Compound & Symmetry & Case & Functional & Remark & Result & experiment \\
\hline
(11-20) S surface & Pm-3m & 5.3 Å thick film & PBEsol+D3(BJ) & doubtful: it includes the strain energy of another functional's geometry & surface energy 0.6 J/m² & - \\
Al2AsI & Cm & - & r2SCAN+rVV10 & - & density of states within about 0.4 eV of the Fermi level 0.104 states/eV per atom & - \\
InO6Y3 & Pc & - & r2SCAN+D3(BJ) & - & calculated band gap 4.4 eV & Y1.5In0.5O3 (alloy, Ia-3): band gap = 4.7 eV (film, UV-vis transmission) \\
(0 0 1) C49 Si2Ti surface & Cmcm & 9.0 Å thick film & DFT-LDA & - & density of states within about 0.2 eV of the Fermi level 0.342 states/eV per atom & - \\
Ge3Si2Sn & Pmn21 & - & r2SCAN meta-GGA & - & volume 24 Å³ per atom & - \\
(11-20) Al2NP surface & R3m & 6.9 Å thick film & HSE06 hybrid DFT & - & calculated smallest direct gap 2.205 eV & - \\
As7B4Ga3 & Cm & neutral As vacancy (site 5 of 7), supercell size: 42 atoms & PBEsol+D3(BJ) & doubtful: the moment doesn't fit the electron count, so bands are partly filled on this k-mesh & net spin moment of the cell 0.672 μB; largest spin moment on one atom 0.103 μB & - \\
(0 0 1) baddeleyite-type NOTa surface & - & 10.3 Å thick film & DFT (PBE) & - & electron affinity 5.1 eV & - \\
(0 1 0) BaSe2 surface & C2/c & 7.2 Å thick film & r2SCAN+D3(BJ) & - & electron affinity 2.9 eV & - \\
(0 0 1) ε-FeSi-type NiSi surface & - & 4.5 Å thick film & DFT-LDA & - & work function 4.9 eV & NiSi (Pnma): work function = 4.82 eV \\
BF4In & Pnma & O dopant on a F site (site 3 of 3), substitution level 1/16 & DFT (PBE) & doubtful & net spin moment of the cell 1 μB; largest spin moment on one atom 0.149 μB & - \\
InNZr2 MAX phase & - & Mo dopant on a Zr site, substitution level 1/16 & r2SCAN meta-GGA & - & lattice constant a 3.272 Å; lattice constant c 14.89 Å; mean distance from the doped site to its 3 nearest neighbours 2.267 Å; change in volume per atom -1.338 % & - \\
ordered Sc0.5Al0.5N & C2/m & - & WC & doubtful: it includes the strain energy of another functional's geometry & formation energy -1.6 eV per atom & - \\
As2AuK5 & P63/mmc & - & MS2 & doubtful: it includes the strain energy of another functional's geometry & formation energy -0.4 eV per atom & - \\
HfWO4 & P21 & neutral O vacancy (site 3 of 4), 24-atom cell, from the pure elements & DFT-LDA & doubtful: it includes the strain energy of another functional's geometry & formation energy 5.9 eV & - \\
As2Ni & C2/c & - & DFT (PBEsol) & doubtful: the gap is so narrow that the bands may be inverted & electron effective mass 0.67 electron masses & - \\
BiS2SbSe & R3m & - & PET-OMat-S+D3(BJ) (machine-learned potential) & - & elastic constant C44 19.58 GPa; highest zone-centre vibration of the computed cell 256.9 cm⁻¹; energy of mixing from BiSbS3 and BiSbSe3 in the R3m structure -9.888 meV/atom & - \\
Al4Li9 & P-1 & Zn dopant on an Al site (site 2 of 2), substitution level 1/8 & DFT (PBE) & - & substitution energy 0.1 eV & - \\
PtZnO2 & P4/nmm & sheet, 2 layers & DFT (PBE) & - & ionization energy 5.7 eV & - \\
(11-20) CdSeTeZn surface & P3m1 & 6.4 Å thick film & LAK & - & electron affinity 3.4 eV & - \\
(1 0 0) PdPtSi2Ti2 surface & Pmn21 & 5.7 Å thick film & RPBE & doubtful: it includes the strain energy of another functional's geometry & surface energy 2.0 J/m² & - \\
HgPbSeSn2Te3 & Amm2 & - & DFT-LDA & - & energy of mixing from Pb3HgSeTe3 and Sn3HgSeTe3 in the Amm2 structure -4.875 meV/atom & - \\
Te & P3121 & - & DFT-LDA & - & volume 32 Å³ per atom & volume = 33.94 Å³/atom (diffraction) \\
C6HfSi3Ti2 & Cm & - & PET-MAD-S 1.6+D3(BJ) (machine-learned potential) & - & formation energy -0.2 eV per atom & - \\